Simulation summary

LaCu₂Bi₂S₂O₄ (space group I4/mmm, #139), neutral copper antisite on the sulfur site (CuS), relative to the pure elements, supercell of 33 atoms by HSE06+D3(BJ) (remark: doubtful: it includes the strain energy of another functional's geometry) => formation enthalpy 2.18 eV
Y₄ScAg₅ (space group P4/mmm, #123), (110) surface, d_slab = 9.9 Å by HSE06 hybrid DFT => computed energy gap 0.00 eV
MnNiP (space group P4/nmm, #129), (001) surface, d_slab = 11.6 Å by r2SCAN+rVV10 => E_vac − EF 3.72 eV
RbNa₂H₃ (space group Immm, #71) by HSE06 hybrid DFT => computed energy gap 4.07 eV
HfPdTe₄ (space group P3̄m1, #164), substitutional chlorine impurity at the tellurium site (ClTe) (next to 3 Pd), site fraction 1/16 by r2SCAN+rVV10 => unit-cell edge length a 3.966 Å, lattice parameter c 12.38 Å, mean dopant-site bond length (CN = 3) 2.687 Å, relative change in volume per atom -0.254 %
InB₅N₄As₂ (space group Cm, #8), neutral missing boron atom (VB) (site 1 of 5), relative to the pure elements, supercell of 36 atoms by PET-OMat-S (machine-learned potential) => formation enthalpy 0.60 eV
CdZn₂Se₃ (space group P31m, #157), (101̄0) surface, d_slab = 18.4 Å by HSE06 hybrid DFT => CBM depth below vacuum 3.89 eV
LaYInGa (space group P4mm, #99), neutral indium antisite on the lanthanum site (InLa), calculated in a cell of 32 atoms by DFT-LDA => density of states within about 0.4 eV of the Fermi energy 0.624 states/eV per atom
YbMn₂Ge₂ (space group I4/mmm, #139), (100) surface, d_slab = 7.8 Å by r2SCAN meta-GGA (remark: 4f moments left out) => density of states within about 0.2 eV of the Fermi energy 0.692 states/eV per atom, spin polarization near the Fermi level -17.73 %, max. atomic spin moment ms 3.492 Bohr magnetons
La₄IrRh₃Au₂ (space group Cm, #8) by BLYP (remark: doubtful: it includes the strain energy of another functional's geometry) => enthalpy of mixing ΔH_mix from the Cmmm end members La₂Rh₂Au and La₂Ir₂Au -1.056 meV/atom
BeAg₂SnTe₄ (space group I4̄2m, #121), (100) surface, d_slab = 12.1 Å by HSE06 hybrid DFT => CBM depth below vacuum 4.24 eV
Ga2SbBi (space group P-4m2), Sn substituting for Bi, 1 in 8 by PET-OMAD-S (machine-learned potential) => ΔE_sub 0.11 eV
Sc4ZrZn (space group P4/mmm), (110) surface, 6.8 Å film by GGA-PBEsol => density of states within about 0.2 eV of the Fermi energy 1.885 states/eV per atom
NaCu3ZrTe2S2 (space group Cmm2) by r2SCAN meta-GGA => volume per atom 23.5 Å^3/atom
β-bismuth niobate, substitutional strontium impurity at the bismuth site (SrBi) (6-fold site), site fraction 1/4 by RS-DDH => computed largest energy gap near the Fermi level 2.311 eV, computed energy gap between occupied and unoccupied states 1.123 eV, total spin magnetic moment of the cell 1 Bohr magnetons, max. atomic spin moment ms 0.193 Bohr magnetons; vs experiment: BiNbO4 (P-1): optical gap = 3.36 eV (at an unstated temperature, by diffuse reflectance, on a polycrystal)
Zr2TiVTe8 (space group C2/m) by PBEsol+DMFT => largest long-lived d-shell local moment in the paramagnetic state 1.852 Bohr magnetons, maximum instantaneous local moment of a d shell 2.446 Bohr magnetons, quasiparticle mass enhancement 1/Z 2.612
V₂Se₃ (space group Cm, #8), (010) surface, d_slab = 5.2 Å by r2SCAN meta-GGA (remark: doubtful: the cells may be in different spin or electronic states, so their differences needn't come from the stated change) => E_vac − EF 4.93 eV
PtSnSe (space group Pca2₁, #29), (100) surface, d_slab = 6.3 Å by HSEsol+SOC => computed energy gap 0.45 eV
SnGe3 (space group I-42d), (110) surface, 10.4 Å film, hydrogen-capped by GGA-PBEsol => VBM depth below vacuum 4.36 eV
Mg₂Zn₅STe₆ (space group R3m, #160), neutral missing tellurium atom (VTe) (site 6 of 6), relative to the pure elements, supercell of 42 atoms by HSE06 hybrid DFT (remark: doubtful: the cells may differ in a second way, such as a distortion that only some of them made, so their differences needn't come from the stated change) => formation enthalpy 3.29 eV
La5FeAg2 (space group Pbam), (010) surface, 18.3 Å film by HISS+SOC (remark: doubtful: it includes the strain energy of another functional's geometry) => surface energy σ 0.63 J/m²
NiCuSn₆ (space group R3̄, #148) by rVV10 => density of states within about 0.4 eV of the Fermi energy 0.457 states/eV per atom
CsAuSe₂S (space group C2/c, #15), (001) surface, d_slab = 10.6 Å by r2SCAN+D3(BJ)+SOC (remark: doubtful: it includes the strain energy of another functional's geometry) => surface energy σ 0.20 J/m²
Co₂Cu₅ (space group R3̄m, #166), (112̄0) surface, d_slab = 3.7 Å by GGA-PBEsol (remark: doubtful) => density of states within about 0.2 eV of the Fermi energy 0.519 states/eV per atom, spin polarization near the Fermi level -45.39 %
Ca₂Ni₂Zn (space group Immm, #71) by r2SCAN+rVV10 => density of states within about 0.2 eV of the Fermi energy 0.501 states/eV per atom
ZnPbF6 (space group R-3), (10-10) surface, 7.6 Å film by DFT-LDA (remark: doubtful: it includes the strain energy of another functional's geometry) => surface energy σ 0.77 J/m²
LaLuCu₂O₂Se₂ (space group P4mm, #99), neutral copper antisite on the lutetium site (CuLu), relative to the pure elements, supercell of 32 atoms by HSE06 hybrid DFT (remark: doubtful: it includes the strain energy of another functional's geometry) => formation enthalpy 7.50 eV
LuRhSn (space group P31m, #157), neutral missing lutetium atom (VLu), calculated in a cell of 27 atoms by optB88-vdW => density of states within about 0.4 eV of the Fermi energy 0.573 states/eV per atom
MgSnO₂ (space group Ama2, #40), (100) surface, d_slab = 14.5 Å by optB86b-vdW (remark: doubtful: it includes the strain energy of another functional's geometry) => surface energy σ 0.75 J/m²
Y₃RhIn₂Al₃ (space group P31m, #157), substitutional silicon impurity at the aluminum site (SiAl), site fraction 1/9 by SG4 => ΔE_sub -0.07 eV
LaPt₄Ga₆ (space group P6̄m2, #187) by HISS => density of states within about 0.4 eV of the Fermi energy 0.294 states/eV per atom
Ir2Si (space group Pnma), Bi substituting for Ir (site 1 of 2), 1 in 16 by SCAN+rVV10 => density of states within about 0.4 eV of the Fermi energy 0.485 states/eV per atom